In experiments on CsInCl3 (I4/m), the optical gap is 3.0 eV (charge-ordered distorted double perovskite, 300 K, optical absorbance). With B3LYP, we obtain for CsInCl3 (I4/m, tetragonal) a calculated lowest direct bandgap of 3.82 eV.
In the lab, Mg2GeSe4 (Pnma) shows a band gap of 2.02 eV (orthorhombic, single crystal). With G0W0 and the Wannier-Mott model, for the lowest exciton, which may be dark or indirect, we obtain for Mg2GeSe4 (Pnma, orthorhombic) (r2SCAN-optimized structure) (remark: estimated for the indirect exciton, with the direct one at 3.04 eV, and with the binding by the Wannier–Mott model) a calculated optical (excitonic) gap of 2.90 eV.
Calculations on gadolinium scandate (GdScO3) (Pnma, orthorhombic) with vdW-DF3-opt2 yield a calculated lowest direct bandgap of 3.31 eV.
Calculations on 3R-copper indium oxide with GGA-PBEsol yield a top Γ-point phonon frequency ν_max with the long-range dipole-dipole (LO-TO) correction of 698 cm^-1.
With revPBE+D3, we obtain for pyrochlore ytterbium titanate a calculated bandgap of 0.00 eV.
Calculations on alunite (KAl3(SO4)2(OH)6) with B3LYP yield a C33 of 55.3 GPa, a C44 of 33.5 GPa and a C66 of 63.9 GPa.
In the lab, InBr (Cmcm) shows a = 4.46, b = 12.39, c = 4.73 Å (diffraction, on the paper's own axes). Calculations on indium(I) bromide (InBr) (Cmcm, orthorhombic) with optB86b-vdW yield a cell length a of 4.494 Å, a cell length b of 12.272 Å and a c-axis lattice parameter of 4.602 Å.
With HISS, we obtain for AgPd(IO3)3 (P-1) (on the r2SCAN structure) a calculated lowest direct bandgap of 4.33 eV.